Calculated properties

ScNi5 (space group P6/mmm), -2.4% uniaxial strain along [0001] / PBE / calculated band gap 0.00 eV
LiMnZrF7 (space group Cmcm) / PBE+U / lattice constant a 6.799 Å / lattice constant b 10.59 Å / lattice constant c 8.214 Å
In4AlN4As (space group Imm2) / rev-vdW-DF2 / volume 17.0 Å³/atom
TaMoCSi (space group R3m), -0.8% isotropic strain within the (0001) plane / r²SCAN / density of states within about 0.2 eV of the Fermi level 0.759 states/eV per atom / mean Fermi velocity 4.018 10⁵ m/s / energy relative to the unstrained cell 1.102 meV/atom / mean in-plane stress, positive in tension -1.642 GPa
NbSnS4, freestanding sheet / PW91+SOC (remark: doubtful: it includes the strain energy of another functional's geometry) / formation energy -0.49 eV/atom
WVSeTe3 (space group P3m1), -1.2% isotropic strain within the (0001) plane / LDA / density of states within about 0.2 eV of the Fermi level 0.491 states/eV per atom / spin polarisation near the Fermi level -5.01 % / largest spin moment on one atom 0.546 μB
ordered PbS0.2Te0.8 (space group I4/mmm), -1.5% isotropic strain within the (001) plane / PET-OMat-S (machine-learned potential) / energy relative to the unstrained cell 5.208 meV/atom / mean in-plane stress, positive in tension -1.706 GPa
TiWSn4 (space group Fdd2), +4.5% isotropic strain within the (001) plane / revTPSS / density of states within about 0.4 eV of the Fermi level 0.609 states/eV per atom
SrTiO3 (space group P4mm) / HSEsol / calculated smallest direct gap 3.809 eV; vs experimental value: SrTiO3 (perovskite, Pm-3m): smallest direct gap 3.75 eV (ellipsometry)
Pt3SeS5, freestanding sheet, under an in-plane biaxial strain of +2.25% / rSCAN (remark: doubtful) / electron affinity 4.88 eV
hcp Ni (space group P63/mmc) / SCAN / density of states within about 0.2 eV of the Fermi level 1.073 states/eV per atom / mean Fermi velocity 3.619 10⁵ m/s / spin polarisation near the Fermi level -73.73 % / largest spin moment on one atom 0.735 μB / energy relative to the fcc structure 40.48 meV/atom; vs experimental value: Ni (fcc, Fm-3m): ordered moment 0.6 μB (for Ni, 0 K, neutron diffraction)
RbO (space group P-62m) / HSE06@PBE / calculated smallest direct gap 3.878 eV